Calculated properties

r2SCAN meta-GGA gives Mo2 Ta3 W1 in No. 38 a density of states within about 0.2 eV of the Fermi energy of 0.667 states/eV per atom. GGA-PBEsol gives neutral O_i in cubic Laves phase CaAl2 (periodic cell with 24 atoms) a density of states within about 0.4 eV of the Fermi energy of 0.474 states/eV per atom. PBE+D3(BJ) predicts that BiSb3Se2TeS3 in Cm has an atomic volume of 26.2 Å³/atom. GGA-PBE gives aluminum nitride(10-10) surface (slab thickness = 5.4 Å) an E_vac − E_VBM of 5.65 eV. Experimentally, AlN (P63mc) has an ionisation energy of 9.5 eV (air-exposed epitaxial film, unchanged after sputter and anneal, synchrotron ARUPS). rev-vdW-DF2 gives Ge1 Sb2 Se2 Te2 in No. 160 an atomic volume of 27.7 Å³/atom. DFT-LDA gives As2 Ga1 In2 Sb1(11-20) surface in No. 156 (slab thickness = 8.8 Å) an E_vac − E_CBM of 4.19 eV. GGA-PBEsol predicts that Bi2 Sb2 Se1 Te5(010) surface in No. 8 (slab thickness = 4.3 Å) has an E_vac − E_VBM of 4.89 eV. GGA-PBEsol gives ordered Sc0.6Al0.4N(001) surface in No. 71 (slab thickness = 15.2 Å) an E_vac − E_VBM of 3.11 eV. GGA-PBEsol predicts that Bi1 K2 O6 Ta1 in No. 225 (remark: doubtful: the cell and its end members may not have kept one structure) has an enthalpy of mixing ΔH_mix from the Pm-3m end members KTaO3 and KBiO3 of -2.290 meV/atom. GGA-PBE gives a neutral Mo vacancy in a sheet of MoReS4 (36-atom cell, from the pure elements) (remark: doubtful: it includes the strain energy of another functional's geometry) an E_f of 1.88 eV. DFT-LDA predicts that a 2D slab of 4H(b)-tantalum diselenide (2-layer slab) (remark: doubtful) has a work function Φ of 5.66 eV. revPBE+D3(BJ) predicts that a sheet of Zn2PBr in R3m (2 layers) (remark: doubtful) has an E_vac − E_VBM of 4.08 eV. SevenNet-0 (machine-learned potential) predicts that monoclinic lithium sulfate has an atomic volume of 12.3 Å³/atom. As measured, it has a volume of 11.70 Å³/atom (diffraction). WC gives Na_Ba in B6 Ba2 Mg1 O12 in No. 148 (substitution level 1/4) a net magnetic moment of the simulation cell (spin only) of 1 μB and a highest spin moment of any atom of 0.189 μB. GGA-PBE gives Ag1 Ge1 Ti1(10-10) surface in No. 189 (slab thickness = 11.7 Å) a net spin moment of 0.13 Bohr magnetons per atom. PET-MAD-S 1.6 (machine-learned potential) predicts that A15 Nb3Pb in Pm-3n has an E_f of 0.02 eV per atom. As measured, Nb3Pb (Pm-3n) has a formation enthalpy of -41.6 kJ/mol, or -0.1078 eV/atom (high-temperature direct synthesis calorimetry). GGA-PBEsol predicts that neutral Li_i in wurtzite magnesium oxide in No. 186 (48-site supercell, μ_O at the O-rich limit) has an E_f of 1.47 eV. PET-OMAD-S (machine-learned potential) gives neutral Va_Nb in Nb1 W2 in No. 139 (27-site supercell, μ_W at the W-rich limit) an E_f of 4.12 eV. r2SCAN meta-GGA predicts that In2GaAl3Sb6 in C2 has a direction-averaged hole mass mh (harmonic mean) of 0.110 m0. r2SCAN meta-GGA predicts that beta-tin nitride(0001) surface (slab thickness = 3.5 Å) has an E_vac − E_CBM of 4.89 eV. HSE06 hybrid DFT predicts that a 2D slab of I1 P1 Ti1 in No. 156 (1-layer) (remark: doubtful) has an E_vac − E_CBM of 3.58 eV. GGA-PBE predicts that the (100) surface of MgNiF4 in Cmmm (6.6 Å film) has a surface formation energy of 0.51 J/m^2. PBEsol+D3(BJ) gives Pb substituting for In in AuInSeTe in R3m (1 in 7) (remark: doubtful) a density of states within about 0.4 eV of the Fermi energy of 0.212 states/eV per atom. DFT-LDA gives a sheet of As2Se3 in R-3m (2 layers) a cleaving energy of 0.27 J/m^2. DFT-LDA gives As1 Ga4 P1 Sb2 in No. 111 an E_f of -0.22 eV per atom. GGA-PBEsol gives Ga1 In1 P1 Sb1(11-20) surface in No. 160 (slab thickness = 6.3 Å) (remark: doubtful: the gap is so narrow that the bands may be crossed or inverted) a calculated minimum vertical band gap of 0.202 eV. SevenNet-0 (machine-learned potential) gives Cd1 O6 Se2 Zn1 in No. 14 an atomic volume of 13.2 Å³/atom. GGA-PBE predicts that Co1 Cu2(111) surface in No. 225 (slab thickness = 16.0 Å) has a calculated E_gap of 0.00 eV. WC predicts that the (11-20) surface of AgInTe2 in R3m (7.0 Å film) has an E_vac − E_CBM of 4.60 eV. PET-OMat-S (machine-learned potential) gives B_C in 3C-silicon carbide (substitution level 1/27) a substitution energy of 2.08 eV. HSE06 hybrid DFT predicts that a 2D slab of Hf1 S2 Se2 Sn1 in No. 6 (2-layer slab) has a calculated minimum vertical band gap of 1.083 eV. r2SCAN meta-GGA gives Hf_Ti in titanium monosilicide in No. 65 (substitution level 1/16) a density of states within about 0.4 eV of the Fermi energy of 0.560 states/eV per atom.